DFT results

Ti4InSbN2 (space group P-6m2)
functional: DFT (r2SCAN)
average Bader charge of Ti: 1.44 e
average Bader charge of In: -0.86 e
average Bader charge of Sb: -0.96 e
average Bader charge of N: -1.96 e

Zr2UK2Te6 (space group C2/m)
functional: r2SCAN+rVV10
number of 3p electrons per potassium atom in filled states: 6.0
K 3p-band center vs. EF (occupied states): -15.23 eV
number of 6d electrons per uranium atom in filled states: 2.4
number of 5f electrons per uranium atom in filled states: 3.0
U 5f-band center vs. EF (occupied states): -0.93 eV
number of 4d electrons per zirconium atom in filled states: 2.8

GaSr3Sb3 (space group Cmce)
functional: r2SCAN+rVV10
average volume per atom: 33.8 A^3/atom
expt.: GaSr3Sb3 (P21/c): volume 33.64 Å³/atom (diffraction)

Zn3CuCa (space group Cmcm)
functional: DFT (r2SCAN)
imaginary part of the dielectric constant due to interband transitions at 0.5 eV: 78
imaginary part of the dielectric constant due to interband transitions at 0.75 eV: 59
imaginary part of the dielectric constant due to interband transitions at 1 eV: 29
imaginary part of the dielectric constant due to interband transitions at 1.25 eV: 23
imaginary part of the dielectric constant due to interband transitions at 1.5 eV: 21
imaginary part of the dielectric constant due to interband transitions at 2 eV: 10

Zr2P (space group Cmmm)
functional: DFT (r2SCAN)
density of states at the Fermi level: 0.67 per eV per atom

BaMnO4B (space group Pnma)
functional: r2SCAN+U
E_f: -2.72 eV atom⁻¹

CuRb6Si2O8 (space group P-1)
functional: r2SCAN+U
minimum silicon–oxygen bond distance d_min: 1.62 Å
minimum copper–oxygen bond distance d_min: 1.96 Å
minimum rubidium–oxygen bond distance d_min: 2.77 Å

Ni6Si2B (space group P-62m)
functional: DFT (r2SCAN)
worst-axis resistivity scaling figure of merit ρ0 × λ: 15.7 ×10⁻¹⁶ Ω m²

Bi2La4AsS (space group Imma)
functional: r2SCAN+rVV10
imaginary part of the dielectric constant due to interband transitions at 0.5 eV: 4.9
imaginary part of the dielectric constant due to interband transitions at 0.75 eV: 2.0
imaginary part of the dielectric constant due to interband transitions at 1 eV: 2.3
imaginary part of the dielectric constant due to interband transitions at 1.25 eV: 5.9
imaginary part of the dielectric constant due to interband transitions at 1.5 eV: 8.1
imaginary part of the dielectric constant due to interband transitions at 2 eV: 7.0

RhLa2NaO6 (space group P21/c)
functional: DFT (r2SCAN)
mean Bader atomic volume of sodium: 7.0 Å3
mean Bader atomic volume of lanthanum: 18.2 Å3
mean Bader atomic volume of rhodium: 9.9 Å3
mean Bader atomic volume of oxygen: 13.2 Å3

W3ZrCs2O12 (space group C2)
functional: DFT (r2SCAN)
me* (DOS): 5.1 mₑ
conduction band effective density of states Nc at room temperature: 2.9e+20 cm^-3
energy separation between the two lowest conduction bands: 0.53 eV
hole eff. mass: 3.5 mₑ
density-of-states mass md* for holes: 8.0 mₑ
NV (300 K): 5.6e+20 cm^-3

CoNa2S2 (space group Ibam)
functional: r2SCAN shifted to the HSE06 gap
n∞: 2.03
high-frequency relative permittivity: 4.13
n at 589 nm: 2.12
long-wavelength birefringence: 0.193
birefringence at 589 nm: 0.246
Abbe value: 14